Computed values

Formula & Symmetry & Case & Method & Result & measured \\
\hline
ScLaS$_3$ & Pnma & -1.5% biaxial strain parallel to (010) & PET-MAD-S 1.6 (machine-learned potential) & elastic strain energy 4.525 meV per atom; average in-plane normal stress (+ tensile, − compressive) -2.139 GPa & - \\
hcp copper & - & - & EAM (force field) & shear modulus (VRH average) 45.05 GPa; polycrystalline Young's modulus (Hill) 122.3 GPa; C$_{11}$ 221.5 GPa; C$_{12}$ 127.5 GPa; C$_{13}$ 80.80 GPa; C$_{33}$ 265.0 GPa & Cu (Fm-3m): shear modulus = 47 GPa (298 K); Cu (phase not stated): Young's modulus = 117 GPa (73 K) \\
ZrZnK$_2$O$_4$ & F$\bar{4}$3m & P = 6 GPa & mBJ & computed band gap 4.27 eV & - \\
delafossite CuAlO2 & R-3m & +1.6% biaxial strain in the (0001) plane & WC & atomic volume 10.2 Å3/atom & unstrained CuAlO2 (R-3m): volume = 10.04 Å³/atom (diffraction) \\